DFT results

Experiment gives NaC (I41/acd) a highest zone-centre phonon of 1845 cm⁻¹ (powder, Raman). Within DFT (PBEsol), NaC in P-62m (remark: without LO-TO splitting) is found to have an ω_max(Γ) of 1881 cm-1.
Within DFT-LDA, ScCd2 in No. 191 (lattice fixed to that of ScZn2) (remark: without LO-TO splitting) is found to have an ω_max(Γ) of 305 cm-1.
SrAu2Ga in No. 166 was studied in DFT (PBEsol) (remark: without LO-TO splitting), where its ω_max(Γ) equals 169 cm-1.
Within DFT (r2SCAN), Ge3Si6C in No. 8 ([001] axis strained uniaxially by +3%) (remark: without LO-TO splitting) is found to have an ω_max(Γ) of 610 cm-1.
NbRuGe in No. 187 was studied in DFT (r2SCAN) (remark: without LO-TO splitting), where its ω_max(Γ) equals 268 cm-1.
Within DFT (r2SCAN), AgTl3As2Se2 in No. 115 (remark: without LO-TO splitting) is found to have an ω_max(Γ) of 183 cm-1.
As measured, unstrained CaO (Fm-3m) has a highest zone-centre phonon of 311 cm⁻¹. Within DFT (r2SCAN), B1 calcia (+1.6% equibiaxial strain in (111)) (remark: without LO-TO splitting) is found to have an ω_max(Γ) of 268 cm-1.
Within MACE-MPA-0 (machine-learned potential), NaIrS2 in No. 166 (remark: without LO-TO splitting) is found to have an ω_max(Γ) of 339 cm-1.
Within DFT (r2SCAN), iron diboride in No. 166 (remark: without LO-TO splitting) is found to have an ω_max(Γ) of 915 cm-1.
Within rVV10, scandium(III) selenide in No. 62 (remark: without LO-TO splitting) is found to have an ω_max(Γ) of 258 cm-1.
Within PET-OMAD-S (machine-learned potential), CuAgZnGeS4 in I-4 (+1.12% shear strain between [110] and [001]) (remark: without LO-TO splitting) is found to have an ω_max(Γ) of 357 cm-1.
TiCo4Al3 in I4/mmm was studied in PET-OMat-S (machine-learned potential) (remark: without LO-TO splitting), where its ω_max(Γ) equals 376 cm-1.
Within DFT (PBEsol), AcSCl in No. 216 (remark: without LO-TO splitting) is found to have an ω_max(Γ) of 223 cm-1.
Within hybrid DFT (HSE06), YNiCdSi2 in I-4m2 (remark: without LO-TO splitting) is found to have an ω_max(Γ) of 472 cm-1.
Within SevenNet-0 (machine-learned potential), Y3Ru2Ni in P4/mmm (+2% biaxial strain in the (110) plane) (remark: without LO-TO splitting) is found to have an ω_max(Γ) of 188 cm-1.
Within DFT (r2SCAN), MgGeP2 in I-42d (at 1.5 GPa) (remark: without LO-TO splitting) is found to have an ω_max(Γ) of 400 cm-1.